We ran DFT-PBEsol on CuAu-I-type platinum manganese (+1% biaxial strain in the (001) plane) (remark: doubtful: the run may have ended in a false, metastable or unconverged electronic or spin state) and found that its lattice parameter a is 2.771 Å, its c-axis length is 3.653 Å, its volumetric mass density is 14.80 g/cc, its average nearest-neighbor distance is 2.679 Å, its shortest bond length from Mn to its first coordination sphere is 2.679 Å and its longest Mn–neighbour distance in the first coordination sphere is 2.771 Å. Measurements on unstrained MnPt (β', CuAu I type (L1_0), P4/mmm) find a = 2.83 Å (primitive tetragonal cell).
We ran DFT-PBE on Ba2TiSnO6 in P4/mmm (+0.75% biaxial strain in the (001) plane) and found that its lattice parameter a is 5.846 Å, its c-axis length is 4.104 Å, its volumetric mass density is 6.359 g/cc, its average nearest-neighbor distance is 2.203 Å, its shortest bond length from Sn to its first coordination sphere is 2.052 Å and its longest Sn–neighbour distance in the first coordination sphere is 2.124 Å.
When tetragonal YSc₄N₅ in I4/m, no. 87 is calculated with DFT-r2SCAN, the lattice parameter a is 7.258 Å, the c-axis length is 4.609 Å, the volumetric mass density is 4.634 g/cc and the average nearest-neighbor distance is 2.230 Å.
When BaYMn2O5 in P4/mmm is calculated with DFT-PBEsol (remark: not the ground state), the lattice parameter a is 3.876 Å, the c-axis length is 7.383 Å, the volumetric mass density is 6.228 g/cc, the average nearest-neighbor distance is 2.099 Å, the shortest bond length from Mn to its first coordination sphere is 1.954 Å and the longest Mn–neighbour distance in the first coordination sphere is 2.024 Å.
We ran DFT-PBE on rutile germania in P4₂/mnm, no. 136 (started as rutile) and found that its lattice parameter a is 4.470 Å, its c-axis length is 2.894 Å, its volumetric mass density is 6.009 g/cc, its average nearest-neighbor distance is 1.892 Å and its shortest interatomic distance involving Ge is 1.892 Å. In the lab, it shows a = 4.396 Å (298 K, X-ray powder diffraction) and a density of 6.2777 g/cm³ (rutile, 298 K, X-ray density).
When a sheet of WSSe (+2% uniaxial strain along a shortest lattice vector) is calculated with DFT-r2SCAN, the lattice parameter a is 3.314 Å, the b is 5.588 Å, the average nearest-neighbor distance is 2.443 Å, the vertical distance between the top and bottom atoms is 3.413 Å, the shortest bond length from S to its first coordination sphere is 2.397 Å and the longest S–neighbour distance in the first coordination sphere is 2.420 Å.
We ran DFT-r2SCAN on ZrTa4C5 in C2/m and found that its lattice parameter a is 10.57 Å, its b is 3.184 Å, its c-axis length is 7.809 Å, its volumetric mass density is 12.70 g/cc, its average nearest-neighbor distance is 2.225 Å and its angle β between the conventional lattice vectors a and c is 119.5 °.
When monoclinic Mg₃Cd₃Zn₂S₈ in C2/m, no. 12 is calculated with DFT-r2SCAN, the lattice parameter a is 24.47 Å, the b is 3.717 Å, the c-axis length is 6.459 Å, the volumetric mass density is 4.525 g/cc, the average nearest-neighbor distance is 2.598 Å and the angle β between the conventional lattice vectors a and c is 95.06 °.